According to r2SCAN+rVV10, Cl$_5$LiZn$_2$ (space group No. 4) has a theoretical density of 2.81 g/cm³, an energy above the lowest-energy combination of other phases of 27 meV per atom and an energy of cohesion of 3.02 eV per atom.

At the r2SCAN+rVV10 level, Ag$_2$BaGeS$_4$ (space group No. 121) shows an E$_{form}$ of -0.9 eV per atom.

At the r2SCAN meta-GGA level, Cs$_6$Pb$_8$Tl (space group No. 148) shows a minimum directional plasma frequency of 0.21 eV, a highest Drude plasma frequency along any direction of 3.59 eV, a √⟨v_F²⟩ of 8.86 10⁵ m/s, a ρλ of 103.3 10⁻¹⁶ Ω m², a ρλ figure of merit along the optimum axis of 34.8 10⁻¹⁶ Ω m² and a current spin polarisation (positive for majority spin) of 0.0 %.

At the HSE06 hybrid DFT level, lead hafnium oxide (space group No. 127) shows a theoretical bandgap of 3.2 eV. Experimentally, PbHfO3 (perovskite, Pbam) has a band gap of 3.4 eV (optical measurement).

According to r2SCAN+rVV10, ordered K$_{0.5}$Na$_{0.5}$BeF$_3$ (space group No. 1) has an energy above the lowest-energy combination of other phases of 27 meV per atom.

At the r2SCAN meta-GGA level, Ag$_2$NaSn (space group No. 225) shows a volume of 20 Å^3/atom.

At the r2SCAN meta-GGA level, C$_9$Cd$_2$Ta$_9$ (space group No. 139) shows a volume of 12 Å^3/atom.

At the r2SCAN+rVV10 level, LiBa2AgAs2 (space group P-6m2) shows a CBM effective mass of 0.42 mₑ.

At the HSE06 hybrid DFT level, ThTe2BrCl (space group P-1) shows a theoretical minimum direct band gap of 1.02 eV.

According to r2SCAN meta-GGA, CaAl2Si2-type As$_2$BaCd$_2$ has a theoretical minimum direct band gap of 0.72 eV. Experimentally, As2BaCd2 (P-3m1) has a band gap of 0.73 eV (powder, photoluminescence).

At the a constant relaxation time in r2SCAN level, BaKP (space group No. 216) (temperature: 300, doping: 20) shows a Seebeck coefficient at 300 K and an electron concentration of 10²⁰ cm⁻³ in the constant relaxation time approximation of -261 μV/K and a thermopower at 300 K for hole doping of 10²⁰ cm⁻³ within the constant scattering time approximation of 352 μV/K.

According to DFT (PBEsol), NaAgIn5 (space group P4/mmm) has an E$_{form}$ of -0.1 eV per atom.

At the r2SCAN+rVV10 level, Br$_6$LiMgY (space group No. 149) shows a net magnetization of 0.0 μB per atom.

According to DFT (PBEsol), β-trigermanium tetranitride has a volume of 12 Å^3/atom.

According to HSE06 hybrid DFT, O$_5$Tl$_4$W (space group No. 79) has a theoretical bandgap of 2.7 eV.

According to r2SCAN with independent particles and r2SCAN's gap, where absorption reaches 1 per μm, AsISe (space group No. 31) (gap: own, wavelength: 589, thickness: 500) (remark: by direct transitions alone, 0.19 eV above the indirect gap) has an absorption onset (α = 1 μm⁻¹) of 1.38 eV.

According to DFT (PBEsol), Al$_2$B$_2$BaO$_7$ (space group No. 155) has a volume of 15 Å^3/atom.

At the r2SCAN+rVV10 level, AcLiSb$_2$Se (space group No. 11) shows a theoretical density of 6.85 g/cm³, an energy of cohesion of 3.99 eV per atom and a total density of states (TDOS) at E$_F$ of 0.105 per eV per atom.

According to r2SCAN meta-GGA, BeIn2F4 (space group Pnma) has a volume of 18 Å^3/atom.

According to r2SCAN+rVV10, NaBa3SiSb (space group P21/m) has a theoretical density of 4.44 g/cm³ and an energy of cohesion of 3.30 eV per atom.

At the r2SCAN meta-GGA level, orthorhombic ruthenium ditelluride shows a theoretical density of 8.53 g/cm³, an energy above the lowest-energy combination of other phases of -398 meV per atom and an energy of cohesion of 4.01 eV per atom. In the lab, RuTe2 (pyrite, Pa-3) shows a density of 9.066 g/cm³.

At the r2SCAN meta-GGA level, NaNbS6 (space group Cc) shows a theoretical bandgap of 1.9 eV.

According to r2SCAN meta-GGA, Ni3Ti-type Pd$_3$Ti has an E$_{form}$ of -0.7 eV per atom. When Pd3Ti (P63/mmc) is measured, the formation enthalpy is -260 kJ/mol, or -0.6737 eV/atom (powder, direct synthesis calorimetry).

At the r2SCAN+rVV10 level, wurtzite ZnO (space group P63mc) shows a theoretical Kane energy at the minimum direct band gap of 3.15 eV.

According to anisotropic Eliashberg theory in PBEsol, cubic PdAgBe4 (space group F-43m, cubic) has a superconducting transition temperature from anisotropic Eliashberg theory of 0.0 K.

At the r2SCAN, harmonic level, BeN$_2$W (space group No. 186) (element: Be) shows a lowest zone-center optical phonon frequency from r2SCAN (imaginary modes shown as negative) of 81 cm^-1, a highest optical phonon frequency at the Gamma point calculated with r2SCAN without LO/TO splitting of 1135 cm^-1, a r2SCAN minimum phonon frequency ω$_{min}$ over cell-doubling modes (< 0 if imaginary) of 56 cm^-1, a r²SCAN minimum phonon frequency (negative if imaginary, otherwise set to 0) of 0 cm^-1, a phonon cutoff frequency from r2SCAN of 1138 cm^-1 and an average phonon frequency (r2SCAN) of 501 cm^-1.

At the r2SCAN meta-GGA level, KYOsH6 (space group F-43m) shows a volume of 11 Å^3/atom.

At the r2SCAN meta-GGA level, B$_2$CsO$_6$Ta (space group No. 166) shows a net magnetization of 0.0 μB per atom.

According to r2SCAN meta-GGA, CsO$_4$RbSe (space group No. 164) has an E$_{form}$ of -1.5 eV per atom.

According to r2SCAN meta-GGA, Fe$_3$Te$_3$Tl (space group No. 11) has a theoretical density of 7.68 g/cm³ and an energy of cohesion of 3.30 eV per atom.

At the r2SCAN+rVV10 level, Zn2In2N3F (space group Pmc21) shows a volume of 14 Å^3/atom.

According to r2SCAN meta-GGA, K$_2$MgO$_7$Ta$_2$ (space group No. 166) has an electron density-of-states effective mass of 0.64 mₑ, an effective electron mass m$_n$* in the direction of lowest mass of 0.62 mₑ, a m*$_e$ along the heaviest axis of 0.67 mₑ, a vertical energy gap from the conduction band edge to the next band up of 1.47 eV, a m*$_{DOS}$,h of 4.79 mₑ and a m$_h$* along the lightest direction of 2.09 mₑ.